{"formula": "VSb2 (vanadium diantimonide)", "sg": "I4/mcm", "case": "(110) plane strained biaxially by -3%", "xc": "PET-OMat-S (machine-learned potential)", "volume per atom [Å^3/atom]": 19, "experiment": "unstrained VSb2 (I4/mcm): volume = 20.18 Å³/atom (293 K, diffraction)"}
{"formula": "Ti3VC2N2", "sg": "P4/mmm", "xc": "GFN1-xTB (tight binding)", "volume per atom [Å^3/atom]": 9}
{"formula": "Y2Mn2CoRuGe4", "sg": "C222", "xc": "MACE-MPA-0 (machine-learned potential)", "volume per atom [Å^3/atom]": 17}
{"formula": "TaPdAl intermetallic", "sg": "I4mm", "xc": "r2SCAN+D3(BJ)", "volume per atom [Å^3/atom]": 15}
{"formula": "TaNbPt2Pd8", "sg": "C2/m", "case": "+4.5% uniaxial strain along [100]", "xc": "r2SCAN", "volume per atom [Å^3/atom]": 15}
{"formula": "alpha-ThSi2-type lanthanum digermanide", "xc": "r2SCAN", "volume per atom [Å^3/atom]": 24}
{"formula": "CdSiSb2", "sg": "I-42d", "xc": "LDA", "volume per atom [Å^3/atom]": 29}
{"formula": "tetragonal caesium superoxide", "sg": "I4/mmm", "xc": "MS-PBEl", "volume per atom [Å^3/atom]": 26, "experiment": "volume = 24.55 Å³/atom (diffraction)"}
{"formula": "ZnCdSSe", "sg": "R3m", "case": "uniaxial strain ε = -4.5% along [0001]", "xc": "r2SCAN", "volume per atom [Å^3/atom]": 24}
{"formula": "HfGeP", "sg": "P4/nmm", "xc": "HISS", "volume per atom [Å^3/atom]": 17}
{"formula": "V2Ni intermetallic", "sg": "Fmmm", "case": "(010) plane strained biaxially by +2%", "xc": "LDA", "volume per atom [Å^3/atom]": 12}
{"formula": "calcium scandium ruthenium oxide (Ca2ScRuO6)", "sg": "Fm-3m", "xc": "rSCAN", "remark": "not the ground state", "volume per atom [Å^3/atom]": 12}
{"formula": "HgAg2GeSSe3", "sg": "Cm", "xc": "PBEsol", "volume per atom [Å^3/atom]": 25}
{"formula": "GaBNAs", "sg": "P-6m2", "xc": "r2SCAN+D3(BJ)", "volume per atom [Å^3/atom]": 16}
{"formula": "MgIr3 intermetallic", "sg": "Imm2", "case": "6 GPa", "xc": "r2SCAN", "volume per atom [Å^3/atom]": 14}
{"formula": "indium aluminum nitride (In3AlN4)", "sg": "P-43m", "case": "(001) plane strained biaxially by +1%", "xc": "PBEsol", "volume per atom [Å^3/atom]": 14}